Computed values

With DFT (r2SCAN), we obtain for shandite-type Rh3Pb2S2 a formation enthalpy of -0.47 eV atom⁻¹. With DFT (r2SCAN), we obtain for CuCl in P42/ncm a formation enthalpy of -0.55 eV atom⁻¹. In the lab, CuCl (zincblende, F-43m) shows a formation enthalpy of -134.7 kJ/mol, or -0.698 eV/atom (298 K). Calculations on La2Yb2Sb3 in I4/mmm with DFT (r2SCAN) yield a formation enthalpy of -1.31 eV atom⁻¹. Calculations on SbSI in P3m1 with r2SCAN+rVV10 yield a formation enthalpy of -0.29 eV atom⁻¹. As measured, SbSI (phase not stated) has a formation enthalpy of -25.4 kcal/mol, or -0.367 eV/atom (vapour pressure measurement). Calculations on NaInBr2 in Cmcm with r2SCAN+rVV10 yield a formation enthalpy of -1.24 eV atom⁻¹. With DFT (r2SCAN), we obtain for KYNi2P2 in P63/mmc a formation enthalpy of -0.88 eV atom⁻¹. Calculations on SrCdF4 in P4/mmm with DFT (r2SCAN) yield a formation enthalpy of -3.34 eV atom⁻¹. Calculations on LiPb2Br5 in Pbam with r2SCAN+rVV10 yield a formation enthalpy of -1.20 eV atom⁻¹. With DFT (PBEsol), we obtain for Hf3Ir3Ge2Si in P-62m a formation enthalpy of -0.96 eV atom⁻¹. With DFT (PBEsol), we obtain for Tl2Pd5Se6 in R-3m a formation enthalpy of -0.35 eV atom⁻¹. Calculations on KAgCl2 in P4/mmm with r2SCAN+rVV10 yield a formation enthalpy of -1.43 eV atom⁻¹. Calculations on CsH in P63/mmc with r2SCAN+rVV10 yield a formation enthalpy of -0.29 eV atom⁻¹. Measurements on CsH (Fm-3m) find a formation enthalpy of -11.92 kcal/mol (298 K, reaction calorimetry with HCl). With DFT (r2SCAN), we obtain for TiTa2Ge2 in P4/mbm a formation enthalpy of -0.47 eV atom⁻¹. With DFT (PBEsol), we obtain for OsPdAs4 in Fdd2 a formation enthalpy of -0.28 eV atom⁻¹. Calculations on LiCaN in F-43m with r2SCAN+rVV10 yield a formation enthalpy of -0.77 eV atom⁻¹. In experiments on LiCaN (Pnma), the formation enthalpy is -217 kJ/mol (powder, high-temperature oxide melt drop solution calorimetry). With r2SCAN+rVV10, we obtain for NaBe4P3 in Amm2 a formation enthalpy of -0.42 eV atom⁻¹. With DFT (r2SCAN), we obtain for AuGeTe2 in R-3m a formation enthalpy of 0.00 eV atom⁻¹. Calculations on CuBeP in F-43m with LAK yield a formation enthalpy of -0.11 eV atom⁻¹. With DFT (r2SCAN), we obtain for RhPSe in P213 a formation enthalpy of -0.74 eV atom⁻¹. Calculations on Bi2TeCl in R-3m with optB88-vdW yield a formation enthalpy of -0.49 eV atom⁻¹. With r2SCAN+rVV10, we obtain for BeTeCl2 in I-4m2 a formation enthalpy of -1.23 eV atom⁻¹. With DFT (r2SCAN), we obtain for SrHgTi2O6 in R3 a formation enthalpy of -2.76 eV atom⁻¹. With r2SCAN+rVV10, we obtain for Cs2KBi in P63/mmc a formation enthalpy of -0.53 eV atom⁻¹. Calculations on Cu3Tl3In2Ga8 in P4/mmm (ISPIN = 1) with DFT (r2SCAN) yield a formation enthalpy of -0.03 eV atom⁻¹. With DFT (r2SCAN), we obtain for CoTh2N3 in Immm a formation enthalpy of -1.43 eV atom⁻¹. Calculations on Nb3S4 in P63/m with r2SCAN+rVV10 yield a formation enthalpy of -1.31 eV atom⁻¹. Calculations on CoRh2Zn in Fm-3m with DFT (r2SCAN) yield a formation enthalpy of -0.21 eV atom⁻¹. Calculations on ordered Cs0.5K0.5NaTe in P4mm with r2SCAN+rVV10 yield a formation enthalpy of -1.20 eV atom⁻¹. Calculations on PtBi2 in Fm-3m with DFT (r2SCAN) yield a formation enthalpy of -0.21 eV atom⁻¹. With DFT (r2SCAN), we obtain for SrAuAl in Imm2 a formation enthalpy of -0.64 eV atom⁻¹. With r2SCAN+rVV10, we obtain for TaTeS in P3m1 a formation enthalpy of -0.75 eV atom⁻¹. Calculations on AgSrTeF in P4/nmm with r2SCAN+rVV10 yield a formation enthalpy of -2.17 eV atom⁻¹.